First-principles data

LaScPt<sub>2</sub> (space group Amm2, No. 38) was studied in GGA-PBEsol, where its atomic volume equals 21.3 Å^3/atom. TaTi<sub>2</sub>W<sub>3</sub> (space group P4/mmm, No. 123) was studied in DFT-LDA, where its atomic volume equals 15.5 Å^3/atom. Within GFN1-xTB (tight binding), GaAl<sub>2</sub>BP<sub>4</sub> (space group P3m1, No. 156) is found to have an atomic volume of 19.4 Å^3/atom. Within WC, CaSc<sub>2</sub>Au<sub>3</sub> (space group P4/mmm, No. 123) is found to have an atomic volume of 20.2 Å^3/atom. Experiment gives unstrained CdSe (P63mc) a volume of 28.05 Å³/atom (diffraction). wurtzite cadmium selenide (space group P6<sub>3</sub>mc, No. 186) (-0.75% uniaxial strain along [11-20]) was studied in r²SCAN, where its atomic volume equals 28.8 Å^3/atom. Within Stillinger-Weber (force field), CdHgZn<sub>2</sub>S<sub>4</sub> (space group Cm, No. 8) (+1.5% uniaxial strain along [010]) is found to have an atomic volume of 22.4 Å^3/atom. RbBrF (space group I4/mmm) was studied in r²SCAN, where its atomic volume equals 26.7 Å^3/atom. Experimentally, AuZn (Pm-3m) has a volume of 15.48 Å³/atom (diffraction). Within HSE, AuZn (space group P-6m2) is found to have an atomic volume of 18.8 Å^3/atom.